Simulation summary

Calculations on orthorhombic HfN4Nb3 [No. 44] with GGA-PBE yield a unit-cell parameter a of 3.018 angstrom, a b of 11.09 angstrom, a c lattice constant of 5.235 angstrom, a density of 9.724 g/cm3, a mean nearest-neighbour distance of 2.211 angstrom and a shortest nearest-neighbor distance of 2.201 angstrom. With PBE+D3(BJ), we obtain for a free-standing 2D crystal of tellurium(I) iodide a unit-cell parameter a of 8.049 angstrom, a b of 9.870 angstrom and a vertical distance between the top and bottom atoms of 4.691 angstrom. Calculations on ScNbSe2Te2 [Pmn21] with PBE+D3(BJ) yield a unit-cell parameter a of 3.617 angstrom, a b of 6.455 angstrom, a c lattice constant of 13.05 angstrom, a density of 6.004 g/cm3, a mean nearest-neighbour distance of 2.679 angstrom and an average layer spacing d_avg of 6.526 angstrom. Calculations on a Pb-for-Ga substitution (Pb_{Ga}) (next to 4 Bi) in trigonal Bi2Ga2InSb [No. 156] (1 out of 8) with r2SCAN meta-GGA yield a unit-cell parameter a of 4.591 angstrom, a c lattice constant of 11.24 angstrom, an average nearest-neighbor distance at the 4-coordinate dopant site of 3.008 angstrom and an atomic volume change ΔΩ/Ω_0 of 3.160 %. Calculations on a Ge-for-Al substitution (Ge_{Al}) in trigonal AlAs3In2 [No. 156] (1 out of 4) with GGA-PBE yield a unit-cell parameter a of 4.294 angstrom, a c lattice constant of 10.44 angstrom, an average nearest-neighbor distance at the 4-coordinate dopant site of 2.610 angstrom and an atomic volume change ΔΩ/Ω_0 of 1.186 %. Calculations on antifluorite dilithium selenide with r2SCAN meta-GGA yield a unit-cell parameter a of 5.985 angstrom, a density of 2.876 g/cm3, a mean nearest-neighbour distance of 2.592 angstrom and a shortest nearest-neighbor distance of 2.592 angstrom. Experiment gives Li2Se (Fm-3m) a = 6.017 Å (antifluorite) and a density of 2.91 g/cm³. With GGA-PBEsol, we obtain for TaSiC2 [R3m] a unit-cell parameter a of 3.190 angstrom and a c lattice constant of 16.57 angstrom. Calculations on trigonal MgO6Zn5 [No. 157] with GGA-PBE yield a unit-cell parameter a of 5.694 angstrom and a c lattice constant of 5.285 angstrom. With GGA-PBE, we obtain for a Sb-for-Si substitution (Sb_{Si}) in rhombohedral AlCSiTa [No. 160] (1 out of 7) a unit-cell parameter a of 3.070 angstrom, a c lattice constant of 20.03 angstrom, an average nearest-neighbor distance at the 12-coordinate dopant site of 3.008 angstrom and an atomic volume change ΔΩ/Ω_0 of 2.272 %. Calculations on a F-for-O substitution (F_{O}) (site 2 of 2) in rhombohedral ordered In1.5Ga0.5O3 [No. 146] (1 out of 24) with GGA-PBE yield a unit-cell parameter a of 5.469 angstrom, a c lattice constant of 14.52 angstrom, an average nearest-neighbor distance at the 4-coordinate dopant site of 2.321 angstrom and an atomic volume change ΔΩ/Ω_0 of 1.593 %. Calculations on a F-for-C substitution (F_{C}) (site 3 of 4) in monoclinic C7Ta5Zr2 [No. 12] (1 out of 21) with r2SCAN meta-GGA yield a unit-cell parameter a of 5.571 angstrom, a b of 3.216 angstrom, a c lattice constant of 18.46 angstrom, an average nearest-neighbor distance at the 6-coordinate dopant site of 2.503 angstrom and an atomic volume change ΔΩ/Ω_0 of 1.354 %. With GGA-PBEsol, we obtain for a Sc-for-Ti substitution (Sc_{Ti}) in tetragonal Fe2TiV [No. 123] (12.5% Sc doping, +1% biaxial strain in the (001) plane) a unit-cell parameter a of 2.893 angstrom, a c lattice constant of 5.775 angstrom, an average nearest-neighbor distance at the 8-coordinate dopant site of 2.597 angstrom and an atomic volume change ΔΩ/Ω_0 of 0.675 %. With r2SCAN meta-GGA, we obtain for trigonal ordered Cd0.5Zn0.5O [No. 156] a unit-cell parameter a of 3.396 angstrom and a c lattice constant of 11.27 angstrom. With r2SCAN meta-GGA, we obtain for monoclinic BRbSe3 [No. 14] a unit-cell parameter a of 7.358 angstrom, a b of 12.50 angstrom, a c lattice constant of 6.224 angstrom, a density of 3.993 g/cm3, a mean nearest-neighbour distance of 2.354 angstrom and an interaxial angle β in the conventional cell of 104.6 °. When it is measured, a = 7.279, b = 12.385, c = 6.169 Å (X-ray diffraction, on the paper's own axes). With GGA-PBEsol, we obtain for a Cd-for-Mg substitution (Cd_{Mg}) in tetragonal Al5Mg2 [No. 139] (1 out of 10) a unit-cell parameter a of 2.905 angstrom, a c lattice constant of 29.33 angstrom, an average nearest-neighbor distance at the 12-coordinate dopant site of 2.968 angstrom and an atomic volume change ΔΩ/Ω_0 of 0.015 %. With GGA-PBEsol, we obtain for W substituting for Nb (next to 3 C and 3 N) in Nb3CN2 [P-6m2] (1 in 12) a unit-cell parameter a of 2.954 angstrom, a c lattice constant of 8.540 angstrom, an average nearest-neighbor distance at the 6-coordinate dopant site of 2.201 angstrom and an atomic volume change ΔΩ/Ω_0 of -0.694 %. Calculations on a thin (100)-oriented layer of CoPd (around 8 Å thick, {110} surface in the parent cubic setting) with GGA-PBEsol yield a unit-cell parameter a of 3.545 angstrom, a b of 5.425 angstrom, a mean nearest-neighbour distance of 2.429 angstrom and a vertical distance between the top and bottom atoms of 6.658 angstrom. With GGA-PBEsol, we obtain for orthorhombic Ag5CuGe2 [No. 25] a unit-cell parameter a of 4.583 angstrom, a b of 5.695 angstrom and a c lattice constant of 4.930 angstrom. Calculations on a Cl-for-O substitution (Cl_{O}) in calcite-type chromium orthoborate (Cl doping level: 16.7%) with GGA-PBEsol yield a unit-cell parameter a of 4.801 angstrom, a c lattice constant of 15.42 angstrom, an average distance from the dopant site to its nearest neighbor of 1.858 angstrom and an atomic volume change ΔΩ/Ω_0 of 19.16 %. With r2SCAN meta-GGA, we obtain for tetragonal ordered Cd0.5Zn0.5In2O4 [No. 119] a unit-cell parameter a of 6.429 angstrom and a c lattice constant of 9.090 angstrom. Calculations on a Zn-for-Al substitution (Zn_{Al}) in C15 Al2Ca (1 out of 16) with r2SCAN meta-GGA yield a unit-cell parameter a of 7.972 angstrom, an average nearest-neighbor distance at the 6-coordinate dopant site of 2.799 angstrom and an atomic volume change ΔΩ/Ω_0 of -0.510 %. With GGA-PBE, we obtain for ZrRuNiSi2 [I-4m2] a unit-cell parameter a of 3.837 angstrom, a c lattice constant of 9.981 angstrom, a density of 6.941 g/cm3, a mean nearest-neighbour distance of 2.456 angstrom and a shortest nearest-neighbor distance of 2.332 angstrom. With GGA-PBEsol, we obtain for orthorhombic ordered SrCuSi0.5Ge0.5 [No. 25] a unit-cell parameter a of 4.102 angstrom, a b of 4.608 angstrom and a c lattice constant of 7.101 angstrom. With r2SCAN meta-GGA, we obtain for trigonal Mo2Nb [No. 164] a unit-cell parameter a of 4.503 angstrom, a c lattice constant of 2.790 angstrom, a density of 9.652 g/cm3, a mean nearest-neighbour distance of 2.756 angstrom and a shortest nearest-neighbor distance of 2.750 angstrom. Calculations on NiAl3 [C2/m] with GGA-PBEsol yield a unit-cell parameter a of 8.827 angstrom, a b of 2.798 angstrom, a c lattice constant of 4.599 angstrom, a density of 4.173 g/cm3, a mean nearest-neighbour distance of 2.566 angstrom and an interaxial angle β in the conventional cell of 101.9 °. Experiment gives NiAl3 (ε, Pnma) a density of 3.95 g/cm³. With GGA-PBE, we obtain for a Cl-for-Se substitution (Cl_{Se}) in trigonal Cd2HgS2Se [No. 156] (1 out of 4) a unit-cell parameter a of 4.293 angstrom, a c lattice constant of 10.54 angstrom, an average nearest-neighbor distance at the 4-coordinate dopant site of 2.838 angstrom and an atomic volume change ΔΩ/Ω_0 of 1.514 %. Calculations on Hf2CN [P4/mmm] with GGA-PBEsol yield a unit-cell parameter a of 3.217 angstrom, a c lattice constant of 4.547 angstrom, a density of 13.52 g/cm3, a mean nearest-neighbour distance of 2.273 angstrom and a shortest nearest-neighbor distance of 2.273 angstrom. Calculations on a Sb-for-Ge substitution (Sb_{Ge}) in zinc-blende Si0.5Ge0.5 (1 out of 16) with GGA-PBEsol yield a unit-cell parameter a of 5.577 angstrom, an average nearest-neighbor distance at the 4-coordinate dopant site of 2.578 angstrom and an atomic volume change ΔΩ/Ω_0 of 1.106 %. With GGA-PBEsol, we obtain for a Si-for-Ge substitution (Si_{Ge}) (next to 4 Ce, 1 Ge, 2 Lu and 2 Mg) in orthorhombic CeGe2LuMg [No. 65] (Si doping level: 12.5%) a unit-cell parameter a of 10.02 angstrom, a b of 10.27 angstrom, a c lattice constant of 4.209 angstrom, an average nearest-neighbor distance at the 9-coordinate dopant site of 2.906 angstrom and an atomic volume change ΔΩ/Ω_0 of -0.452 %. With GGA-PBE, we obtain for a Cl-for-O substitution (Cl_{O}) (4-fold site) in orthorhombic monostrontium ruthenate [No. 74] (Cl doping level: 8.33%) a unit-cell parameter a of 5.722 angstrom, a b of 7.956 angstrom, a c lattice constant of 5.803 angstrom, an average nearest-neighbor distance at the 2-coordinate dopant site of 2.340 angstrom and an atomic volume change ΔΩ/Ω_0 of 5.888 %. With GGA-PBEsol, we obtain for a Si-for-P substitution (Si_{P}) (next to 3 Ga and 1 In) in trigonal GaIn2P3 [No. 156] (Si doping level: 16.7%) a unit-cell parameter a of 4.053 angstrom, a c lattice constant of 10.09 angstrom, an average nearest-neighbor distance at the 4-coordinate dopant site of 2.509 angstrom and an atomic volume change ΔΩ/Ω_0 of 1.303 %. With GGA-PBEsol, we obtain for a Sb-for-Ge substitution (Sb_{Ge}) (site 1 of 3) in monoclinic ordered Ge1.5Sn1.5N4 [No. 6] (1 out of 6) a unit-cell parameter a of 8.533 angstrom, a b of 3.319 angstrom, a c lattice constant of 8.511 angstrom, an average nearest-neighbor distance at the 4-coordinate dopant site of 2.031 angstrom and an atomic volume change ΔΩ/Ω_0 of 3.167 %.